Computed values

According to PET-MAD-S 1.6 (machine-learned potential), Ta₄C₃Si (P6₃/mmc, no. 194) has a lowest optical phonon at the zone centre (negative if imaginary) of 44.83 cm⁻¹.
According to PW91, NbBiO₄ (Cmmm, no. 65) has a theoretical smallest direct gap of 1.362 eV. In the lab, NbBiO4 (P-1) shows an optical gap of 3.36 eV (at an unstated temperature, by diffuse reflectance, on a polycrystal).
At the GGA-PBEsol level, PtTiRb₄H₁₂ (P-3m1, no. 164) shows a hole mass (harmonic mean over directions) of 0.868 m_e.
According to GGA-PBEsol, FeAlSr₂O₆ (P4/mmm, no. 123) has a net moment of 0.33 μB per atom.
According to MACE-MPA-0 (machine-learned potential), AuTi (Pm-3m, no. 221) (fixed TiFe cell) has an elastic constant C11 of 433.8 GPa, an elastic constant C12 of 476.9 GPa and an elastic constant C44 of 209.5 GPa.
At the LDA level, Al₃Ga₂In₂P₇ (I-4m2, no. 119) (-3% uniaxial deformation along [001], cell otherwise fixed) shows a mean electron mass of 0.33 electron masses.
At the WC level, Cs3Bi (Fm-3m) shows a theoretical smallest direct gap of 0.621 eV.
According to r²SCAN, Nb₃TaP₄ (C2, no. 5) has a lattice constant a of 4.716 Å, a lattice constant b of 11.42 Å, a lattice constant c of 4.718 Å, a density of 7.630 g/cm³, a mean distance to the nearest neighbour of 2.533 Å and a β of the conventional cell of 90.09 °.
According to PBE+D3(BJ), beta-In2Se3 (R-3m) has an elastic constant C44 of 15.65 GPa and a Poisson's ratio (Hill average) of 0.274.
At the LDA level, Ba2SrCaTi4O12 (I4/mmm) shows a theoretical smallest direct gap of 1.793 eV.
At the GGA-PBEsol level, AlBN2 (Cm) (+1.6% biaxial strain in the (100) plane) shows a longest distance from B to its first shell of neighbours of 1.530 Å and a strain normal to the (100) plane of -1.334 %.
According to LDA, B1 ZnO has a theoretical smallest direct gap of 2.113 eV. In the lab, ZnO (P63mc) shows a band gap of 3.3 eV (298 K).
According to r²SCAN, Y₂SiGeO₇ (Cm, no. 8) (under uniaxial strain of -3% in the [010] direction) has a theoretical band gap of 5.11 eV.
At the GGA-PBEsol level, Ag4TeO5 (P-1) (-1% biaxial strain in the (010) plane) shows a volume of 13.7 Å³ per atom.
At the GGA-PBEsol level, AuAgBr₂ (R-3m, no. 166) shows a volume of 22.7 Å³ per atom.
According to WC, HfTi3O8 (Cm) (-1.2% biaxial strain in the (001) plane) (remark: doubtful) has a mean electron mass of 2.20 electron masses.
According to GGA-PBE, GeSiN2O (Cm) (+1.5% biaxial strain in the (001) plane) (remark: doubtful) has an energy relative to the unstrained cell of 4.748 meV/atom.
According to GGA-PBEsol, AlGaSc₂N₄ (P4/mmm, no. 123) (remark: doubtful) has a static permittivity of 92.4.
According to GGA-PBE, an ultrathin sheet of WNbS₂Se₂ (+1% uniaxial strain along the shortest lattice vector, other dimensions fixed) (remark: doubtful) has a work function of 5.37 eV.
According to MACE-MPA-0+D3(BJ) (machine-learned potential), Hg₄CdTe₅ (I-4m2, no. 119) has an energy of formation of -0.15 eV per atom.
According to HSEsol, Ga3As2Sb (I-4m2) has a theoretical band gap of 0.85 eV.
According to GGA-PBE, ZnMgSSe (P3m1, no. 156) has a volume of 24.1 Å³ per atom.
At the PBE+D3(BJ) level, InGa2AlO6 (R3) (-0.75% uniaxial strain along [1-100]) shows a mean electron mass of 0.26 electron masses.
At the GGA-PBEsol level, LuRbAsI (R3m, no. 160) (pressure: 1 GPa) shows a static permittivity of 11.3.